Task: estimate the PBEsol result for monoclinic Mg3CdBeSeTe4 in No. 8.
Answer: mean distance between the beryllium site and the 4 closest atoms 2.437 Å

Q: What does PET-MAD-S 1.6+D3(BJ) (machine-learned potential) give for M'-LuTaO4 in P2/c (-1.5% biaxial strain in the (010) plane)?
A: The average volume per atom is 11.5 Å³/atom.
When unstrained LuTaO4 (P2/c) is measured, the volume is 11.92 Å³/atom (diffraction).

Q: What does PBEsol give for tetragonal Pd2AuTl in No. 123?
A: The average volume per atom is 16.9 Å³/atom.

Q: What does PBEsol give for monoclinic HfSnPt2S8 in No. 15 (remark: doubtful)?
A: The harmonic mean of the directional hole effective masses is 0.954 m_0.

Q: What does PBEsol give for trigonal CrCdO6I in No. 163 (without spin polarization)?
A: The calculated electronic band gap is 0.00 eV.

Q: What does TM give for monoclinic VTi5C6 in No. 12 ((100) plane strained biaxially by +0.75%)?
A: The density of states N(E) averaged over approximately E_F ± 0.4 eV is 0.257 states/eV per atom.

Q: What does HSE06 give for tetragonal RuNi2Pt2Pd in No. 123?
A: The calculated electronic band gap is 0.00 eV.

Task: estimate the PBEsol result for δ-Ni5Ga3.
Answer: formation enthalpy -0.41 eV/atom